compound, symmetry, system, method, result, experimental value
B2 RuAl, Pm-3m, -, LDA, N(E) within ~0.2 eV of E_F 0.755 states/eV per atom; average v_F 5.793 10⁵ m/s; Drude plasma energy ħω_p averaged over directions 7.975 eV; direction-averaged ρλ 5.482 10⁻¹⁶ Ω m², -
Cu, "Fm-3m, no. 225", -, r²SCAN, N(E) within ~0.2 eV of E_F 0.286 states/eV per atom; average v_F 11.39 10⁵ m/s; Drude plasma energy ħω_p averaged over directions 9.260 eV; direction-averaged ρλ 6.569 10⁻¹⁶ Ω m², "plasma energy 8.4 eV (300 K, infrared Drude fit)"
intermetallic Cu2Al3, "P-3m1, no. 164", +1% isotropic strain within the (0001) plane, rVV10, N(E) within ~0.2 eV of E_F 0.296 states/eV per atom; elastic strain energy 2.190 meV atom⁻¹; average in-plane stress (tensile positive) 2.229 GPa, -
mercury sulfide HgS, "P3_121, no. 152", -, LAK, N(E) within ~0.2 eV of E_F 0.228 states/eV per atom, -
fcc Ca, "Fm-3m, no. 225", -, r²SCAN, N(E) within ~0.2 eV of E_F 1.163 states/eV per atom; average v_F 4.495 10⁵ m/s; Hill shear modulus 8.96 GPa; aggregate Young's modulus Y (VRH) 23.04 GPa; C11 22.51 GPa; C12 15.71 GPa, "shear modulus 7.9 GPa (α (A1), 298 K), Young's modulus 19.6 GPa (α (Cu type, fcc), 348 K), C11 28 GPa, C12 16 GPa (single crystal)"
intermetallic MoCu, "P4/mmm, no. 123", -, r2SCAN+SOC, N(E) within ~0.2 eV of E_F 0.678 states/eV per atom; average v_F 5.868 10⁵ m/s, -
δ-HfN, -, -1.2% isotropic strain within the (110) plane, PBEsol, N(E) within ~0.2 eV of E_F 0.297 states/eV per atom; average v_F 10.97 10⁵ m/s; Drude plasma energy ħω_p averaged over directions 9.399 eV; direction-averaged ρλ 6.416 10⁻¹⁶ Ω m²; elastic strain energy 5.868 meV atom⁻¹; average in-plane stress (tensile positive) -6.924 GPa, "HfN (Fm-3m): plasma energy 7.3 eV (film, 295 K, Drude-Lorentz fit to published optical spectra)"
θ-TaN, "P-6m2, no. 187", -, rev-vdW-DF2, N(E) within ~0.2 eV of E_F 0.035 states/eV per atom, -